DFT results

Compound & Symmetry & Theory & Remark & Result & measured \\
\hline
ThSi2 & P6/mmm & r²SCANh & - & cell length a 4.107 Å; lattice parameter c 4.175 Å & a = 4.136, c = 4.126 Å (hexagonal) \\
bixbyite gadolinium sesquioxide & - & rev-vdW-DF2 & - & cell length a 10.801 Å & a = 10.79 Å \\
CsCu2I3 & Cmcm & AM05 & - & cell length a 10.183 Å; length of lattice vector b 13.675 Å; lattice parameter c 6.192 Å & a = 10.548, b = 13.172, c = 6.097 Å (diffraction, on the paper's own axes) \\
Nb5Ga3 & I4/mcm, #140 & rVV10 & - & cell length a 10.402 Å; lattice parameter c 5.122 Å & a = 10.306, c = 5.07 Å (W5Si3 type) \\
NbF5 (niobium(V) fluoride) & C2/m, #12 & optB86b-vdW & - & cell length a 9.543 Å; length of lattice vector b 14.392 Å; lattice parameter c 5.021 Å; lattice angle β 97.66 degrees & a = 9.486, b = 14.297, c = 4.989 Å (single crystal, 100 K, single-crystal XRD, on the paper's own axes) \\
vysotskite (palladium monosulfide) & - & PBE & - & cell length a 6.514 Å; lattice parameter c 6.670 Å & a = 6.443, c = 6.623 Å (tetragonal) \\
CeSi (cerium monosilicide) & Pnma, #62 & RPBE & - & cell length a 8.238 Å; length of lattice vector b 3.929 Å; lattice parameter c 5.926 Å & a = 8.301, b = 3.966, c = 5.965 Å (295 K, neutron powder diffraction, on the paper's own axes) \\
CoGa3 & P4_2/mnm, #136 & BLYP & - & cell length a 6.377 Å; lattice parameter c 6.700 Å & a = 6.23, c = 6.431 Å (tetragonal) \\
rock-salt europium sulphide & - & PBE0 & - & cell length a 5.974 Å & a = 5.968 Å \\
Bi2I4O13 & P2_12_12_1, #19 & revTPSS & - & cell length a 5.757 Å; length of lattice vector b 12.361 Å; lattice parameter c 16.978 Å & a = 5.683, b = 12.394, c = 16.849 Å (163 K, diffraction, on the paper's own axes) \\
orthorhombic perchlorate of potash & - & r²SCANh & - & cell length a 8.761 Å; length of lattice vector b 5.638 Å; lattice parameter c 7.227 Å & a = 8.768, b = 5.624, c = 7.204 Å (120 K, diffraction, on the paper's own axes) \\
inverse spinel cobalt ferrite & Imma, #74 & LAK & - & cell length a 5.963 Å; length of lattice vector b 5.935 Å; lattice parameter c 8.474 Å & - \\
Yb (ytterbium) & Fm-3m, #225 & B3LYP & - & cell length a 5.515 Å & a = 5.46 Å (fcc, 298 K) \\
AuCu3-type LaPd3 & - & LAK & - & cell length a 4.323 Å & a = 4.225 Å (diffraction) \\
orthorhombic perovskite sodium trifluoromanganate & - & optB86b-vdW & - & cell length a 5.772 Å; length of lattice vector b 7.987 Å; lattice parameter c 5.513 Å & a = 5.747, b = 8.004, c = 5.548 Å (diffraction, on the paper's own axes) \\
scheelite-type barium molybdate(VI) & - & vdW-DF-cx & - & cell length a 5.585 Å; lattice parameter c 12.694 Å & a = 5.58, c = 12.82 Å (tetragonal) \\
orthorhombic lanthanum iron oxide & - & vdW-DF3-opt2 & - & cell length a 5.417 Å; length of lattice vector b 7.676 Å; lattice parameter c 5.467 Å & a = 5.563, b = 7.842, c = 5.546 Å (50 K, diffraction, on the paper's own axes) \\
Ca2InNbO6 & P21/c & PBEsol & - & cell length a 5.490 Å; length of lattice vector b 5.710 Å; lattice parameter c 9.629 Å; lattice angle β 124.96 degrees & - \\
Tl4PbTe3 & I4/mcm, #140 & rVV10 & - & cell length a 9.030 Å; lattice parameter c 13.446 Å & a = 8.841 Å (tetragonal) \\
NaV2O5 & Pmmn, #59 & r2SCAN & - & cell length a 3.587 Å; length of lattice vector b 11.250 Å; lattice parameter c 4.810 Å & a = 11.316, b = 3.611, c = 4.797 Å (alpha' high-temperature orthorhombic, 300 K, X-ray diffraction, on the paper's own axes) \\
double perovskite Cs2TlAgBr6 & - & HSE06 & - & cell length a 11.183 Å & a = 11.08 Å \\
BaHgS2 & Pmc21 & r²SCAN0 & - & cell length a 4.231 Å; length of lattice vector b 14.463 Å; lattice parameter c 7.388 Å & a = 4.217, b = 14.409, c = 7.335 Å (296 K, diffraction, on the paper's own axes) \\
Cs2In2(Te4O10)(TeO3)2 & P-1 & revPBE+D3 & - & cell length a 5.856 Å; length of lattice vector b 7.843 Å; lattice parameter c 11.309 Å; unit-cell parameter α 79.16 degrees; lattice angle β 89.55 degrees; angle between the a and b axes 69.20 degrees & - \\
BaCuTeF & P4/nmm, #129 & revPBE & - & cell length a 4.484 Å; lattice parameter c 9.668 Å & a = 4.43, c = 9.371 Å (cell quoted from ICSD entry 245624) \\
antifluorite dilithium selenide & - & r2SCAN & - & cell length a 5.991 Å & a = 6.02 Å (anti-fluorite, 298 K) \\
Cs2CuNbSe4 & Fddd, #70 & r2SCAN & - & cell length a 5.794 Å; length of lattice vector b 14.748 Å; lattice parameter c 25.808 Å & a = 5.804, b = 14.486, c = 25.418 Å (293 K, X-ray diffraction, on the paper's own axes) \\
trigonal dilithium hexafluorozirconate & - & vdW-DF3-opt2 & - & cell length a 4.973 Å; lattice parameter c 4.653 Å & a = 4.973, c = 4.658 Å (hexagonal) \\
scacchite (manganous chloride) & R-3m, #166 & revPBE+D3 & D3 may have made this false & cell length a 3.632 Å; lattice parameter c 17.217 Å & a = 3.68 Å \\
K2AgIn3Se6 & C2/c & vdW-DF2 & - & cell length a 12.171 Å; length of lattice vector b 12.156 Å; lattice parameter c 21.991 Å; lattice angle β 98.36 degrees & - \\
L12 Pd3Sn & Pm-3m & vdW-DF2 & - & cell length a 4.188 Å & a = 3.974 Å (polycrystal, powder XRD) \\
CdCl2-type cobaltous chloride & - & B3LYP & it relaxed far from the starting structure & cell length a 3.645 Å; lattice parameter c 24.679 Å & a = 3.553, c = 17.39 Å (CdCl2 type) \\
tetragonal tin(II) oxide & - & rVV10 & - & cell length a 3.890 Å; lattice parameter c 4.948 Å & a = 3.79, c = 4.83 Å (romarchite) \\